DFT results

We ran DFT (r2SCAN) on the GeSi2C2Sn (100) surface (space group #119) (7.0 Å film) and found that its electron work function is 4.6 eV.
We ran r²SCAN+rVV10 on the (100) surface of MoRuAl4 (space group Cmmm) (4.5 Å film) and found that its electron work function is 4.5 eV.
We ran r²SCAN+rVV10 on the InCu2Sb (11-20) surface (space group #187) (10.5 Å film) and found that its electron work function is 4.6 eV.
We ran vdW-DF-cx on a sheet of TaS2 (space group R-3m) (1 layer) and found that its electron work function is 5.1 eV. Measurements on TaS2 (P63/mmc) find a work function of 5.6 eV.
We ran DFT (LDA) on the LaGeSn (100) surface (space group #119) (8.7 Å film) and found that its electron work function is 3.3 eV.
When the TaNbC2 (110) surface (space group #123) (4.4 Å film) is calculated with DFT (r2SCAN), the electron work function is 3.2 eV.
We ran r²SCAN+D3(BJ) on a (110) film of Cs (about 8 Å thick, with Cd for the outermost Cs) and found that its electron work function is 2.9 eV.
When the TiMg (110) surface (space group #221) (11.8 Å film) is calculated with DFT (r2SCAN), the electron work function is 4.1 eV.
When a (110)-cut slab of RuTi (about 9 Å thick, with Ta for the outermost Ti) is calculated with DFT-PBE, the electron work function is 4.7 eV.
When V_{Ta}⁰ in a sheet of TaMoS2Se2 (36-atom cell) is calculated with DFT-PBE, the electron work function is 5.6 eV.
When the MnSn2 (101) surface (space group #140) (10.3 Å film) is calculated with DFT-PBE, the electron work function is 4.3 eV.
When the (001) surface of WIrO4 (space group P21/c) (10.4 Å film) is calculated with DFT-PBEsol, the electron work function is 5.2 eV.
We ran r²SCAN+rVV10 on the Ni3Cu3Al2 (11-20) surface (space group #166) (6.1 Å film) and found that its electron work function is 4.9 eV.
We ran DFT (r2SCAN) on the PdAu (100) surface (space group #129) (4.3 Å film) and found that its electron work function is 5.0 eV.
We ran DFT-PBE on V_{Se}⁰ (site 1 of 3) in a sheet of PtSeTe (36-atom cell) (remark: doubtful) and found that its electron work function is 5.0 eV.
When the TiTaC2 (11-20) surface (space group #166) (4.6 Å film) is calculated with DFT-PBEsol, the electron work function is 4.1 eV.
When the rocksalt HfC (001) surface (7.0 Å film) is calculated with RPBE, the electron work function is 3.5 eV. Experiment gives HfC (Fm-3m) a work function of 3.4 eV.
When the LiB2C4 (010) surface (space group #38) (3.9 Å film) is calculated with RPBE, the electron work function is 5.1 eV.
We ran DFT-PBE on the orthorhombic MoGe2 (001) surface (4.3 Å film) and found that its electron work function is 4.1 eV.
We ran DFT (LDA) on the MnP-type PtGe (001) surface (9.3 Å film) and found that its electron work function is 4.8 eV.
When the HfMoSi (100) surface (space group #62) (13.8 Å film) is calculated with DFT-PBEsol, the electron work function is 3.4 eV.
When the MoRu (11-20) surface (space group #187) (5.5 Å film) is calculated with DFT (r2SCAN), the electron work function is 4.4 eV.
When the Na2CoRuO4 (010) surface (space group #12) (7.6 Å film) is calculated with DFT-PBEsol, the electron work function is 3.2 eV.
We ran revPBE on the HfZrC2 (110) surface (space group #123) (9.3 Å film) and found that its electron work function is 3.8 eV.
When the HfZrZn2 (110) surface (space group #99) (8.7 Å film) is calculated with PW91, the electron work function is 3.9 eV.
When the NiAs-type CrTe (10-10) surface (7.1 Å film) is calculated with DFT-PBE, the electron work function is 4.5 eV.
When a 2D sheet of CuZnAsBr (space group #160) (4 layers) is calculated with DFT-PBEsol (remark: doubtful), the electron work function is 5.0 eV.
We ran WC on the AuAg3 (0001) surface (space group #194) (9.6 Å film) and found that its electron work function is 4.7 eV.
We ran DFT-PBE on a 2D sheet of Hf3SnSe8 and found that its electron work function is 5.6 eV.
When a (100)-cut slab of AlCu (about 11 Å thick) is calculated with DFT-PBEsol, the electron work function is 4.7 eV.
When a (111) film of TiH2 (about 10 Å thick) is calculated with DFT-PBEsol, the electron work function is 4.3 eV.
We ran PBE+D2 on a sheet of 2H-NbS2 (space group P63/mmc) (3 layers) and found that its electron work function is 6.1 eV.